Simulation summary

| Crystal | Space group | System | Theory | Volume [A^3/atom] | measured |
|---|---|---|---|---|---|
| GeC | P63/mmc | started as NiAs type | r²SCAN+D3(BJ) | 10.4 | - |
| tetragonal Sr2NbPbO6 | P4/mmm, No. 123 | - | DFT-PBE | 15.2 | - |
| Cs4PbCl6 | R-3c | -1.6% biaxial strain in the (11-20) plane | DFT-PBE | 39.3 | - |
| inverse perovskite Ti3InC | - | - | PET-OMat-S (machine-learned potential) | 15.3 | - |
| InGe | I-4m2 | - | PBEsol+SOC | 22.1 | - |
| beta′-AgZn | Pm-3m | - | DFT-r2SCAN | 15.5 | volume = 15.72 Å³/atom (diffraction) |
| D022 NbAl3 | I4/mmm | at 6 GPa | DFT-PBE | 15.3 | - |
| ZnAl | R-3m | - | PET-OMAD-S (machine-learned potential) | 15.3 | - |